First-principles data

Compound, Space group, System, expt., Theory, Remark, Result
Si2CO6, #5, +1.2% uniaxial strain along [010], -, PBE, -, me* 0.77 mₑ
rock-salt SrS, #225, -, volume = 27.26 Å³/atom (diffraction), PBEsol, -, average volume per atom 27 Å³ per atom
W2MoO9, #65, +1.12% shear strain between [010] and [100], -, PBEsol, -, calculated VBM–CBM gap 0.2 eV
TiV3Co4Si4, #6, -, -, PET-OMat-S (machine-learned potential), -, lowest zone-centre optic mode frequency (negative when imaginary) 140.3 cm^-1
Ba3ZrTi2O9, #99, +3% uniaxial strain along [100], -, PBEsol, -, strain energy Es 8.204 meV/atom; uniaxial tensile stress (negative in compression) 6.664 GPa
MgFeCr4O8, #44, -, -, PBE+U, -, average volume per atom 11 Å³ per atom
Pb2MgSe2Te, #164, "+2.4% uniaxial strain along [0001], other dimensions held", -, LDA, -, harmonic average of the effective mass of holes over crystal directions 0.228 mₑ
TiTaC2, #166, +2% uniaxial strain along [0001], -, PBEsol, -, average volume per atom 11 Å³ per atom
CoNi3Si8, #12, +0.5% uniaxial strain along [010], -, PBEsol, -, maximum first-shell bond length around nickel 2.342 angstrom; average strain perpendicular to the loading direction -0.141 %
Sc5YN6, P2/m, -, -, PBEsol, -, formation energy -2.0 eV per atom
AlSb, F-43m, -1.6% uniaxial strain along [110], -, PBE+D3(BJ), -, strain energy Es 1.884 meV/atom; uniaxial tensile stress (negative in compression) -1.291 GPa
CuZnH3, #221, at 12 GPa, -, PBEsol, -, Fermi-level density of states 0.219 states/eV per atom
BN, F-43m, +2% biaxial strain in the (001) plane, "unstrained BN (zinc blende (cubic), F-43m): highest zone-centre phonon = 1056 cm⁻¹ (Raman scattering)", CHGNet 0.3.0 (machine-learned potential), without LO-TO splitting, top zone-centre optical mode 855 cm^-1
MoReP2, #164, -, -, PBE, -, elastic modulus C33 457.9 GPa; elastic modulus C44 203.2 GPa
CdHgSeTe, #160, +1% uniaxial strain along [0001], -, LDA, -, strain energy Es 0.562 meV/atom; uniaxial tensile stress (negative in compression) 0.590 GPa
Al3Co, Pm-3m, -, -, PBEsol, -, DOS near EF (about ±0.2 eV) 0.367 states/eV per atom; GH 65.92 GPa; aggregate Young's modulus Y (VRH) 170.4 GPa; elastic modulus C11 215.9 GPa; elastic modulus C12 97.75 GPa; elastic modulus C44 70.92 GPa
VNbSe4, #65, -, -, PBE, -, DOS near EF (about ±0.2 eV) 0.783 states/eV per atom; spin polarization P close to the Fermi level 46.37 %; largest atomic spin magnetic moment 1.343 μ_B
Ca2TlTaO6, #123, -, -, HSEsol, -, calculated smallest direct gap 4.073 eV
SnCdO2, #99, on the lattice of SnMgO2, -, r²SCAN+D3(BJ), -, calculated VBM–CBM gap 0.6 eV
Sr2TiPbO6, #123, -, -, PBE, -, lattice constant a 4.125 angstrom; c 8.200 angstrom; volumetric mass density 6.263 g/cm3; average nearest-neighbor distance 2.162 angstrom
HfTi3O8, C2/m, +1.5% biaxial strain in the (100) plane, -, GFN1-xTB (tight binding), -, calculated VBM–CBM gap 1.4 eV
β-Ag2Te, -, +3% shear strain between [010] and [100], -, PET-OMAD-S (machine-learned potential), -, strain energy Es 1.044 meV/atom; shear stress τ 0.512 GPa
Ir3PtNiSi5, #99, -, -, PBE, -, volumetric mass density 12.15 g/cm3; average nearest-neighbor distance 2.567 angstrom; lattice constant a 2.866 angstrom; c 16.15 angstrom; average distance from the Ir site to its first coordination shell 2.669 angstrom
CuI, -, sheet, -, PBEsol+D3, -, EA 2.0 eV